| compound | space group | case | theory | remark | result | measured |
|---|---|---|---|---|---|---|
| Ga1 Lu1 Pd1 | Pnma | - | r2SCAN+rVV10 | - | net moment 0.00 μB per atom | - |
| Ag2 Be1 Se4 Si1 | I-4 | (110) slab | r2SCAN | - | surface energy 0.53 J/m² | - |
| Ag4 O4 Si1 | P42/n | (111) slab | r2SCAN | - | surface energy 0.59 J/m² | - |
| Ag1 Na1 Pd1 Se2 | Cmc21 | - | r2SCAN+rVV10 | - | density 6.44 g/cm³; energy above competing phases 25 meV/atom; cohesive energy 3.40 eV/atom | - |
| Ba5Bi2O2 | C2/m | - | r2SCAN | - | density 6.58 g/cm³; energy above competing phases 277 meV/atom; cohesive energy 3.92 eV/atom; states at Fermi level 0.25 per eV per atom | - |
| Ge4 O9 Sr1 | C2 | - | DD-r2SCANH with spin-orbit coupling | - | excess of the least direct gap over the band gap by DD-r2SCANH 0.00 eV | - |
| Bi8 Te3 | R-3m | - | Boltzmann equation in r2SCAN+rVV10 | - | share of the lattice thermal conductivity that is tunnelling between modes at 300 K by the Boltzmann equation in r2SCAN 8.54 %; mean width of the phonons, as a share of their frequency, in r2SCAN with dispersion forces at 300 K 1.4 % | - |
| Bi24 O41 Ta2 | P222 | - | r2SCAN | - | density 9.05 g/cm³; energy above competing phases 27 meV/atom; cohesive energy 4.26 eV/atom | - |
| Ga4 Ni4 Y3 | Immm | - | r2SCAN, harmonic | - | lowest optical phonon at Γ (negative if imaginary) by r2SCAN 50 cm⁻¹; highest phonon at Γ without the LO shift by r2SCAN 258 cm⁻¹; lowest phonon among the waves that double the cell (negative if imaginary) by r2SCAN -38 cm⁻¹; most imaginary phonon (negative, or 0 if there is none) by r2SCAN -38 cm⁻¹; top of the phonon spectrum by r2SCAN 263 cm⁻¹ | - |
| Ag2CdGeTe2Se2 | C2 | - | TASK | - | computed band gap 0.80 eV | - |
| Mg5 O6 V1 | C2/m | - | HSE06 | - | computed least direct gap 3.43 eV | - |
| zinc-blende ZnS | - | - | r2SCAN+rVV10, Reuss's bound at 300 K | - | Reuss bulk modulus at 300 K by r2SCAN with dispersion forces 79.0 GPa | bulk modulus 77.1 GPa |
| Sc2Rh3In | P-3m1 | (10-14) surface | r2SCAN | - | work function 4.14 eV | - |
| calcite-type MnCO3 | - | - | r2SCAN with independent particles and HSE06's gap | - | Abbe number 49.6; spread of the onset of absorption between polarisations 0.15 eV; electronic permittivity by independent particles 3.04; limiting solar efficiency of a film 30 nm thick 0.0 %; absorption coefficient at 589 nm 0.00 per μm | - |
| Al2 O5 Zn2 | R3m | - | Boltzmann equation in r2SCAN | - | share of the lattice thermal conductivity that is tunnelling between modes at 300 K by the Boltzmann equation in r2SCAN 2.75 %; ratio of the best direction's lattice thermal conductivity to the worst's at 300 K by the Boltzmann equation in r2SCAN 1.65; lattice thermal conductivity in its worst direction at 300 K by the Boltzmann equation in r2SCAN 11.00 W/(m K); mean width of the phonons, as a share of their frequency, in r2SCAN at 300 K 1.9 %; mean lattice thermal conductivity in r2SCAN at 300 K 15.76 W/(m K) | - |
| Ni1 Si2 Ti2 | Immm | - | r2SCAN | - | density 5.07 g/cm³; energy above competing phases 53 meV/atom; cohesive energy 5.46 eV/atom; states at Fermi level 0.77 per eV per atom | - |
| Mg1 Ni2 O5 | Cmcm | - | r2SCAN | the magnetic order is undecided | largest atomic moment 1.16 μB; magnetisation 0.39 T; size of the spin polarisation at Fermi level 40 %; lead of parallel spins over the best other order -2 meV per magnetic atom | - |
| Au1 Nb6 Rh1 | Pm-3 | - | r2SCAN | - | energy of formation -0.22 eV per atom | - |
| MnP-type PdSn | - | - | r2SCAN | - | shear modulus 40 GPa | - |
| As2 Rb2 Si1 | Ibam | - | AMSET without the carriers' screening of phonons (r2SCAN's bands fitted to HSE06's, with spin-orbit coupling) | - | share of polar phonons in the pure crystal's scattering of holes at 600 K 97 %; ratio of the best axis's peak power factor with holes at 600 K by AMSET to the worst axis's at that doping 1000; peak power factor with holes at 600 K by AMSET along the best axis 10.3 μW/(cm K²); conductivity with 10¹⁹ holes per cm³ at 600 K by AMSET 5 S/cm; mobility with 10¹⁹ holes per cm³ at 600 K by AMSET 3 cm²/(V s) | - |
| Te1 Zn1 | F-43m | - | AMSET (on r2SCAN's bands) | - | mobility of electrons in the photodiode 762.5 cm²/(V s); mobility of holes in the photodiode 99.5 cm²/(V s) | - |
| Bi2 Ca1 Te4 | R-3m | - | HSEsol | - | computed least direct gap 1.20 eV; computed band gap with spin-orbit coupling 0.11 eV; density 6.83 g/cm³; energy above competing phases 25 meV/atom | - |
| chalcopyrite ZnSnP2 | I-42d | - | strained cells' stresses (r2SCAN) | - | longitudinal modulus, as AMSET was given it 129 GPa | - |
| Hg3(AsO4)2 | R-3m | - | Meep, on r2SCAN with the gap of HSE06 | - | wire-grid extinction ratio at 193 nm 15.5 dB; wire-grid transmittance at 193 nm 43 % | - |